Simulation summary

When CeIr3As (P4mm) is calculated with PBE, the average volume per atom is 18.3 A^3/atom. We ran r²SCAN, of the electrons alone on gallium(III) sulfide (Cmc21) and found that its n_max − n_min is 0.064 and its optical index n is 2.418. Experiment gives Ga2S3 (β, monoclinic, Cc) a size of the birefringence of 0.0239 (single crystal). When Zn5Sb2Br4 (P31m) is calculated with r²SCAN+rVV10, with polar phonons by Feynman's polaron, the phonon-renormalised electron mass (Fröhlich polaron) is 0.214 mₑ and the Fröhlich polaron mass for holes is 0.960 mₑ. We ran r2SCAN on KGeSiH (P21/m) and found that its magnetization M is 0.00 μ_B/atom. When TlCuHgI4 (I-4) is calculated with HSE06, the heat of formation is -0.48 eV/atom. When CaThNb2O8 (C2) is calculated with r2SCAN, the maximum phonon frequency ω_max at the Gamma point (no NAC) is 806 cm-1, the position of the strongest Raman peak between 700 and 1400 cm⁻¹ is 806 cm-1, the Raman efficiency of the most intense line between 700 and 1400 cm⁻¹ is 263.1 10⁻⁹ per cm and steradian, the differential Raman cross-section per unit volume summed over all non-LO lines between 700 and 1400 cm⁻¹ is 287.1 10⁻⁹ per cm and steradian and the integrated intensity of the strongest Raman peak between 700 and 1400 cm⁻¹ relative to the whole spectrum is 22 %. We ran PBEsol on ZrRuB3 (Cmcm) and found that its ρ is 7.60 g cm⁻³ and its electronic density of states at the Fermi level N(E_F) is 0.29 per eV per atom. When AgSbSe2 (Fd-3m) is calculated with r2SCAN, the ρ is 6.73 g cm⁻³, the energy above the lowest-energy combination of other phases is 31 meV atom⁻¹ and the cohesive energy E_c is 2.83 eV/atom. In experiments on AgSbSe2 (halite, Fm-3m), the density is 6.6 g/cm³. We ran HSE06 on Ca2HgAs2 (Cmc21) and found that its computed smallest valence-to-conduction band separation at the same k-point is 0.88 eV and its ρ is 5.61 g cm⁻³. We ran G0W0@r²SCAN on BaAg2TiS4 (I-42m) and found that its minimum direct G0W0 band gap (r2SCAN starting point) is 1.46 eV and its minimum direct gap minus fundamental gap from G0W0 on top of r2SCAN is 0.00 eV. We ran r²SCAN+rVV10 on TaTe3 (P21/m) and found that its magnetization M is 0.00 μ_B/atom. When Ho2ZnTiO6 (P21/m) is calculated with HSE06 (remark: 4f levels left out), the computed smallest valence-to-conduction band separation at the same k-point is 4.07 eV. We ran r2SCAN on Ba2SrOI4 (P-1) and found that its average volume per atom is 38.9 A^3/atom. We ran r²SCAN, from the optical spectrum on Zr6RuTe2 (P-62m) (wavelength: 633, thickness: 10) and found that its intraband plasma frequency is 3.52 eV. We ran r²SCAN with spin-orbit coupling on hexagonal LiZnSb (P63mc) and found that its uniaxial spin fraction at the CB edge (r2SCAN) is 50 %, its CB-edge spin splitting Δ_c from r2SCAN is 4 meV, its proportion of spin along one axis at the top of the valence band (r2SCAN meta-GGA) is 50 %, its valence-band-edge spin splitting calculated with r²SCAN is 42 meV and its spin-orbit split-off energy Δ_SO (r2SCAN) is 0.667 eV. When ScTaO3F2 (Pc) is calculated with a learned potential, on a structure that the potential relaxed and DFT didn't, the volume of the MLFF-optimized structure without DFT optimization is 12.93 A^3/atom, the MLIP formation energy (MLIP-relaxed structure, no DFT relaxation) is -3.591 eV/atom and the ΔE_MLIP vs. competing phases (MLIP-relaxed, not DFT-relaxed) is 76 meV atom⁻¹. When CoBe2As (P4/nmm) is calculated with r2SCAN, the average volume per atom is 13.5 A^3/atom. We ran r²SCAN+rVV10 on LaRhSe (F-43m) (remark: without LO-TO splitting) and found that its highest phonon wavenumber at q = 0 (without LO–TO splitting) is 161 cm-1. We ran r2SCAN on TbBiNb2O8 (C2) and found that its heat of formation is -2.88 eV/atom. We ran linear response in PBEsol on LaRhP (P63/mmc) and found that its electron-phonon coupling constant λ is 1.56. In the lab, LaRhP (I41md) shows an electron–phonon coupling constant of 0.52 (by McMillan's formula, review quoting the group's 2014 measurements). When PtHfSe2S2 (P2/m) is calculated with r²SCAN+D4, the average volume per atom is 22.7 A^3/atom. When Ca3Ga4MoO12 (Ia-3) (gap: HSE06, wavelength: 589, thickness: 500) is calculated with an independent-particle absorption spectrum (r²SCAN, shifted to HSE06's gap), the computed optical absorption edge minus bandgap is 0.07 eV, the n(589 nm) is 2.15 and the birefringence (λ = 589 nm) is 0.000. When NaSi2P3 (Cc) is calculated with r²SCAN+rVV10, the magnetization M is 0.00 μ_B/atom. We ran r2SCAN on Li3MgPt2Ge2 (R3m) and found that its magnetization M is 0.00 μ_B/atom.